Simulation summary

DFT (PBE) run on cobalt hafnium tantalum oxide (Co2Hf2Ta2O11) (space group P-1, triclinic) finished: volume per atom = 13.3 Å³ per atom
r²SCAN+U+rVV10 fit to orders, mean field run on copper cobalt iodide (Cu2CoI4) (space group P-42m, tetragonal), transition: Néel finished: T_N^MF (total-energy mapping) = 17 K
DFT (r2SCAN) run on lead hafnium sulfide (PbHfS3) (space group Pnma, orthorhombic) finished: volumetric mass density = 6.59 g/cm³, decomposition energy (negative if stable) = -14 meV/atom, cohesive energy = 4.97 eV per atom [expt.: density 6.84 g/cm³ (orthorhombic, X-ray density)]
r²SCAN+rVV10 run on cesium cadmium chromium chloride (Cs2CdCrCl6) (space group P4/mmm, tetragonal) finished: volume per atom = 26.8 Å³ per atom
hybrid DFT (HSE06) run on cesium scandium bromide (CsScBr3) (space group P6_3/mmc, hexagonal) finished: calculated electronic band gap = 0.00 eV
DFT (r2SCAN) run on Pt6Al2Si (space group P-62m) finished: volume per atom = 14.8 Å³ per atom
DFT (PBE) run on La2TmMg (space group P4/mmm) (remark: 4f levels left out) finished: calculated electronic band gap = 0.00 eV
DFT (r2SCAN) run on LuMgRh4Bi2 (space group R-3m) finished: ΔE_f = -0.41 eV per atom
r²SCAN+rVV10 run on magnesium iron oxide (Mg4Fe3O7) (space group R-3m, rhombohedral) (remark: the magnetic order is undecided) finished: maximum local magnetic moment = 3.51 Bohr magnetons, magnetisation μ_0M = 1.06 T, Fermi-level spin polarization magnitude = 100 %, energy of the lowest non-ferromagnetic order relative to the ferromagnetic state = 0.0 meV per magnetic atom
PBE0 run on sodium magnesium aluminum fluoride (NaMgAlF6) (space group P321, trigonal) finished: ΔE_f = -3.54 eV per atom
DFT (r2SCAN) run on lithium thallium oxide (LiTlO2) (space group I4_1/amd, tetragonal) finished: ΔE_f = -1.24 eV per atom
r²SCAN+rVV10 run on HfS2Se2Zr (space group P3m1, trigonal) finished: net magnetization = 0.00 μ_B/atom
r²SCAN+U run on 2H-AgFeO2 finished: volume per atom = 12.5 Å³ per atom [expt.: AgFeO2 (R-3m): volume 12.39 Å³/atom (diffraction)]
r²SCAN+rVV10 run on sodium lutetium iodide (Na3LuI6) (space group C2, monoclinic) finished: net magnetization = 0.00 μ_B/atom
the Hubbard-I limit (on PBEsol, with multiplets scaled to measurement) run on samarium gallium germanide (SmGaGe) (space group I4_1md, tetragonal) finished: 4f electron-addition energy relative to the Fermi level = 1.01 eV, valency of the lanthanide ion within Hubbard-I = 3
DFT (r2SCAN) run on sodium tantalum oxide (NaTaO3) (space group R-3, rhombohedral) finished: volume per atom = 12.8 Å³ per atom [expt.: NaTaO3 (Pnma): volume 11.74 Å³/atom (diffraction)]
PBEsol+DMFT at 600 K run on barium manganese oxide (BaMnO2) (space group P3_121, trigonal), double counting: following, kelvin: 600 finished: smaller of the magnetic-ion shares of the valence and conduction band edge states in DMFT, taken as 0 when no gap exists or a wide band sets it = 0.0 %, average long-lived magnetic moment of the Mn atoms from DMFT = 4.7 Bohr magnetons
DFT (r2SCAN) run on La-Y-Pd compound LaYPd6 (space group P6_3/mmc, hexagonal) finished: volumetric mass density = 10.01 g/cm³, decomposition energy (negative if stable) = 33 meV/atom, cohesive energy = 4.90 eV per atom, density of states at the Fermi level = 0.37 per eV per atom
DFT (r2SCAN) run on B2O6S (space group C2, monoclinic) finished: volume per atom = 9.1 Å³ per atom
r²SCAN+U run on MnB2O4 (space group Ama2) finished: volume per atom = 8.4 Å³ per atom
r²SCAN+U, at the excited state's structure run on Ca2Lu2O5 (space group R-3m) finished: energy distance of the 5d state of divalent europium below the bottom of the conduction band = 0.69 eV
hybrid DFT (HSE06) run on HfCuSbO (space group P4/nmm) finished: calculated E_g (direct) = 0.95 eV, volumetric mass density = 9.81 g/cm³, decomposition energy (negative if stable) = 146 meV/atom
an independent-particle absorption spectrum (r²SCAN, shifted to HSE06's gap) run on calcium aluminum fluoride (CaAlF5) (space group Pnma, orthorhombic), gap: HSE06, wavelength: 589, thickness: 500 finished: Abbe number (ν_d) = 124.0
GW (G₀W₀@HSE06) run on Br2Cl4TeTl2 (space group I4/m, tetragonal) finished: calculated electronic band gap = 3.76 eV
hybrid DFT (HSE06) run on SSb2Te2 (space group P2_1/m, monoclinic) finished: calculated electronic band gap = 0.88 eV
optB86b-vdW run on InOBr (space group Pmmn) finished: calculated smallest direct bandgap minus fundamental bandgap of an isolated layer = 0.08 eV, depth of the highest occupied state below the vacuum level in an isolated layer = 7.27 eV, vacuum-level shift from one side of a freestanding layer to the other = 0.00 eV, calculated band gap shift of the free-standing single layer relative to the bulk = 0.35 eV, net sheet magnetisation of a free-standing layer = 0 μB per nm²
DFT (r2SCAN) run on C2MgO6Pb (space group R-3, rhombohedral) finished: high-frequency dielectric constant ε_∞ (r2SCAN) = 3.27
DFT (PBE) run on strontium gold phosphide (SrAuP) (space group P6_3/mmc, hexagonal) finished: volume per atom = 23.6 Å³ per atom
DFT (r2SCAN) run on Fe-Pd compound Fe7Pd (space group Im-3m, cubic) finished: volume per atom = 12.3 Å³ per atom
r²SCANh run on RbLi3F4 (space group I-42m) finished: calculated E_g (direct) = 8.07 eV, volumetric mass density = 2.98 g/cm³, decomposition energy (negative if stable) = 138 meV/atom
DFT (r2SCAN) run on titanium nickel antimonide (Ti2NiSb6) (space group I4/m, tetragonal) finished: net magnetization = 0.07 μ_B/atom
r²SCAN+rVV10 run on barium lanthanum nickel oxide (BaLaNiO4) (space group I4mm, tetragonal) finished: ΔE_f = -2.65 eV per atom